Simulation summary

compound, symmetry, system, theory, remark, result, measured
BaSe3, P-421m, -, r²SCAN, -, ε_elec from r2SCAN 7.25, -
ThSn2, "Cmcm, no. 63", -, r²SCAN+rVV10, -, width of the energy window where the principal components of Re ε differ in sign 0.00 eV; C*ab 3; L* 78; color coordinate a* 1; CIELAB b* 3; lowest principal plasma energy 2.24 eV, -
ScTe2, C2/m, -, r²SCAN, -, formation enthalpy -1.16 eV per atom, -
Mg5Tl3, "Cmmm, no. 65", -, "Ziman's formula (on r²SCAN's electron-phonon coupling, with PBEsol's spin-orbit correction)", -, "d ln ρe-ph/dT at room temperature (r2SCAN, SOC-corrected where applicable) 0.346 % per K", -
tondiite Cu3Mg(OH)6Cl2, -, "temperature: 300, grain: 50", Boltzmann equation in r²SCAN+U, without scattering by spins, "average lattice thermal conductivity at room temperature from the Boltzmann transport equation with r2SCAN+U 6.36 W m-1 K-1; smallest principal value of the lattice thermal conductivity tensor at room temperature from the Boltzmann transport equation with r²SCAN+U 5.56 W m-1 K-1; ratio of κph along the most conductive direction to that along the least conductive (300 K, Boltzmann equation, r²SCAN+U) 1.43; orientationally averaged lattice contribution to the thermal conductivity for a crystallite size of 50 nm at room temperature (DFT+U, r2SCAN functional) 3.8 W m-1 K-1", -
Ga4SnSb2Te, "I-4, no. 82", temperature: 300, r²SCAN+rVV10, -, "highest principal lattice thermal conductivity (LTC) at room temperature from an r2SCAN phonon BTE calculation 13.33 W m-1 K-1; lattice contribution to the thermal conductivity at room temperature (directional average, single isotope per element, r2SCAN + BTE) 13.22 W m-1 K-1; four-phonon scattering fraction for heat-carrying modes at room temperature from the Boltzmann transport equation with r2SCAN 11.7 %; Λ50 at room temperature (phonon BTE, r2SCAN) 158.8 nm; lattice contribution to the thermal conductivity along a at room temperature (Boltzmann transport, r2SCAN functional) 13.33 W m-1 K-1; lattice thermal conductivity along the b axis at room temperature (BTE, r2SCAN) 13.33 W m-1 K-1", -
Fe9Ga2O12, P-1, -, derived from displacements and Berry phases for the dielectric response (r²SCAN+U), -, lowest polar phonon frequency 128 1/cm, -
CdTiO3 (cadmium titanate), "Pna2_1, no. 33", -, r²SCAN, -, "lattice contribution to the thermal conductivity along a at room temperature (Boltzmann transport, r2SCAN functional) 3.67 W m-1 K-1; lattice thermal conductivity along the b axis at room temperature (BTE, r2SCAN) 3.47 W m-1 K-1; lattice contribution to the c-axis thermal conductivity at room temperature from Boltzmann transport theory at the r2SCAN level 2.87 W m-1 K-1; Λ50 at room temperature (phonon BTE, r2SCAN) 10.3 nm; lattice contribution to the thermal conductivity at room temperature (directional average, single isotope per element, r2SCAN + BTE) 3.36 W m-1 K-1; four-phonon scattering fraction for heat-carrying modes at room temperature from the Boltzmann transport equation with r2SCAN 11.0 %", -
Sr2YCu3O7, "Pmmm, no. 47", -, r²SCAN, -, net spin moment 0.00 μB/atom, -
Mg4CdSe5, I-4, -, HSE06, -, calculated energy gap 3.15 eV, -
Na2TiTeO6, "R3, no. 146", -, "r²SCANh, of the electrons alone, at long wavelengths", -, linear birefringence 0.318; n 1.847, -
L12 LaPd3, Pm-3m, -, r²SCAN, -, volume 18.5 Å³ per atom, volume 18.85 Å³/atom (diffraction)